First-principles data

NaSn2As2 (No. 166), -1.5% uniaxial strain parallel to [1-100] by PBEsol => calculated band gap 0.0 eV [experiment: unstrained NaSn2As2 (R-3m): band gap 0 eV (a metal, no gap)]
Cu2Ni2Al5Si3 (Fmm2) by PBEsol => ΔH_f -0.3 eV atom⁻¹
BaSrSc4O8 (F-43m) by rigid-ion Morse (force field) => volume per atom 15 Å3/atom
V2Al (No. 139) by OFR2 => D(E) averaged from about 0.2 eV below to about 0.2 eV above E_F 0.878 states/eV per atom, Fermi velocity averaged over the Fermi surface 2.848 10⁵ m/s
Al2NP (No. 160), under 4 GPa by PBEsol => volume per atom 14 Å3/atom
CdMnO3 (No. 140) by PBEsol (remark: not the ground state) => ΔH_f -1.4 eV atom⁻¹
ScSbGa2O6 (No. 146) by r2SCAN => volume per atom 11 Å3/atom
27H-SiC, +1% strain along the [11-20] axis, no transverse cell relaxation by r2SCAN+D4 => strain energy 1.662 meV atom⁻¹, uniaxial tensile stress (negative in compression) 5.143 GPa
La2Ir3CuGa4 (No. 115), ε_biax = -2% in the (110) plane by PBEsol => volume per atom 18 Å3/atom
Cu2GeSe3 (No. 36) by TASK => calculated band gap 0.5 eV [experiment: Cu2GeSe3 (Imm2): band gap 0.78 eV (direct)]
CdY (No. 221), keeping the ZnY lattice by optB88-vdW => D(E) averaged from about 0.2 eV below to about 0.2 eV above E_F 1.241 states/eV per atom, Fermi velocity averaged over the Fermi surface 2.671 10⁵ m/s, modulus of rigidity (Hill average) 32.69 GPa, E_VRH 88.94 GPa, single-crystal elastic constant C11 122.5 GPa, single-crystal elastic constant C12 97.78 GPa
alpha-CF4, under 3 GPa by GLLB-SC => m_e* 0.73 m0
VFePd4 (No. 65) by MACE-MPA-0 (machine-learned potential) => modulus of rigidity (Hill average) 73.40 GPa, E_VRH 191.1 GPa, highest Γ-point phonon frequency of the simulation cell 241.4 cm^-1, Poisson's ratio from the Hill-averaged bulk and shear moduli 0.301, aggregate compressional wave velocity V_P 5.030 km s⁻¹, speed of sound (shear waves, polycrystal) 2.681 km s⁻¹
TaTi2W3Al2 (C2) by PBEsol => ΔH_f -0.1 eV atom⁻¹
ZrNbN (No. 129) by PBEsol => incompressibility 215 GPa
Ti6ZnSn (No. 123), -2% uniaxial strain parallel to [001] by PBEsol => volume per atom 16 Å3/atom
PtTiGeSi (No. 99) by PBEsol (remark: without LO-TO splitting) => highest-frequency Γ mode without LO–TO splitting 323 cm^-1
NiMo7 (P4/mmm) by EAM (force field) => single-crystal elastic constant C44 106.7 GPa, Poisson's ratio from the Hill-averaged bulk and shear moduli 0.290, aggregate compressional wave velocity V_P 6.145 km s⁻¹, speed of sound (shear waves, polycrystal) 3.343 km s⁻¹, elastic-constant Debye temperature T_D 447.5 K
AgAuZnSiS4 (No. 82), ε_biax = -1% in the (001) plane by optB88-vdW => m_e* 0.18 m0
permingeatite (Cu3SbSe4), +1% uniaxial strain parallel to [001] by AM05 => D(E) averaged from about 0.2 eV below to about 0.2 eV above E_F 0.392 states/eV per atom, strain energy 0.268 meV atom⁻¹, uniaxial tensile stress (negative in compression) 0.366 GPa
HfZr5Se6 (No. 189) by TM => volume per atom 22 Å3/atom
chalcopyrite CuGaS2 by PET-MAD-S 1.6+D3(BJ) (machine-learned potential) => single-crystal elastic constant C44 46.97 GPa, Poisson's ratio from the Hill-averaged bulk and shear moduli 0.324, aggregate compressional wave velocity V_P 5.317 km s⁻¹, speed of sound (shear waves, polycrystal) 2.715 km s⁻¹, elastic-constant Debye temperature T_D 343.5 K [experiment: Debye temperature 356 K (single crystal)]
Co3NiCu2 (No. 99), (001)-plane biaxial strain: +1%, cell clamped out of plane by SCAN+rVV10 => total magnetic moment per atom 1.0 μ_B/atom
Hg2Cd4S3Se3 (P3m1), +1.6% biaxial strain in the (0001) plane, other dimensions held by PET-MAD-S 1.6 (machine-learned potential) => strain energy 5.034 meV atom⁻¹, mean in-plane normal stress in the tension-positive convention 1.784 GPa
Al5As4Sb (R-3m) by HSE06 (remark: doubtful) => D(E) averaged from about 0.2 eV below to about 0.2 eV above E_F 0.214 states/eV per atom
ordered Sr2Zn0.5Cd0.5Si2OS6 (No. 81), +1% uniaxial strain parallel to [100] by HSE06 => calculated smallest valence-to-conduction band gap at the same k-point 4.479 eV, m_h* (harmonic average over directions) 1.331 m0, strain energy 0.462 meV atom⁻¹, uniaxial tensile stress (negative in compression) 0.640 GPa
Sr2ZrPdO6 (No. 123), P4/mmm-ordered, unlike-pair fraction 33% by mBEEF => D(E) averaged from about 0.4 eV below to about 0.4 eV above E_F 0.602 states/eV per atom
CSe2 (No. 205), under 1 GPa by rVV10 => m_h* (harmonic average over directions) 0.898 m0
PdCo2RhO6 (No. 146), R3-ordered, unlike-pair fraction 50% by CHGNet 0.3.0 (machine-learned potential) => single-crystal elastic constant C44 45.94 GPa, highest Γ-point phonon frequency of the simulation cell 485.5 cm^-1, ΔE relative to the R3 ordered structure (100% unlike pairs) 1.021 meV atom⁻¹, Poisson's ratio from the Hill-averaged bulk and shear moduli 0.366, aggregate compressional wave velocity V_P 5.419 km s⁻¹, speed of sound (shear waves, polycrystal) 2.488 km s⁻¹
Mn3CoNi4 (P4/mmm), -1.5% biaxial strain in the (001) plane by PBEsol => volume per atom 10 Å3/atom
Ba2SnTe3 (No. 15), ε_biax = -0.75% in the (001) plane by r2SCAN => calculated band gap 2.0 eV
inverse perovskite Sr3GeO (No. 62), under 4 GPa by LDA (remark: doubtful: the gap is so narrow that the bands may be crossed or inverted) => calculated smallest valence-to-conduction band gap at the same k-point 0.056 eV